{"formula": "BaIn2ZrSe6", "sg": "C2/m, monoclinic", "xc": "r²SCAN", "calculated direct gap E_g^dir [eV]": 0.79}
{"formula": "MgGaNOF6", "sg": "Ima2", "xc": "HSE06", "calculated direct gap E_g^dir [eV]": 4.73, "calculated energy gap including spin-orbit interaction [eV]": 4.66}
{"formula": "PrCoO3", "sg": "Pnma, orthorhombic", "xc": "r2SCAN+U", "remark": "4f levels left out", "calculated direct gap E_g^dir [eV]": 1.57}
{"formula": "Be7B2C3", "sg": "P63mc", "xc": "r2SCANh", "calculated direct gap E_g^dir [eV]": 2.02, "theoretical density [g/cm3]": 2.45, "E_hull (compound itself excluded from the hull) [meV per atom]": 93}
{"formula": "high-temperature hexagonal BaAl2O4", "measured": "BaAl2O4 (P63): optical gap = 6.5 eV (roughly, at 10 K, by ultraviolet excitation spectroscopy, on a powder)", "xc": "SCAN", "calculated direct gap E_g^dir [eV]": 4.65}
{"formula": "NaCaAs", "sg": "F-43m, cubic", "xc": "HSE06", "calculated direct gap E_g^dir [eV]": 2.34, "calculated energy gap including spin-orbit interaction [eV]": 2.24, "theoretical density [g/cm3]": 2.75, "E_hull (compound itself excluded from the hull) [meV per atom]": 10}
{"formula": "SrCdSb2O7", "sg": "Imma", "xc": "HSE06", "calculated direct gap E_g^dir [eV]": 3.44, "theoretical density [g/cm3]": 6.50, "E_hull (compound itself excluded from the hull) [meV per atom]": -19}
{"formula": "SrPbHf2O6", "sg": "R3", "xc": "HSE06", "calculated direct gap E_g^dir [eV]": 4.64, "calculated energy gap including spin-orbit interaction [eV]": 4.21}
{"formula": "AlN3", "sg": "C2, monoclinic", "xc": "HSE06", "calculated direct gap E_g^dir [eV]": 1.85}
{"formula": "Mg3MoN4", "sg": "C2, monoclinic", "xc": "HSE06", "calculated direct gap E_g^dir [eV]": 2.68}
{"formula": "GaZr2MoN5", "sg": "P21/c, monoclinic", "xc": "r²SCAN", "calculated direct gap E_g^dir [eV]": 0.46}
{"formula": "Al17O21N3", "sg": "P1, triclinic", "xc": "r²SCAN", "calculated direct gap E_g^dir [eV]": 4.99}
{"formula": "VMo2S4", "sg": "C2/m, monoclinic", "xc": "r²SCAN", "calculated direct gap E_g^dir [eV]": 0.14, "calculated energy gap including spin-orbit interaction [eV]": 0.09}
{"formula": "Bi3S5", "sg": "C2/m", "xc": "r2SCAN+rVV10", "calculated direct gap E_g^dir [eV]": 1.31}
{"formula": "alpha-MnMoO4", "xc": "HSE06", "calculated direct gap E_g^dir [eV]": 3.36}
{"formula": "Li2Si2O5·10H2O", "sg": "Cc", "xc": "HSE06", "calculated direct gap E_g^dir [eV]": 3.98}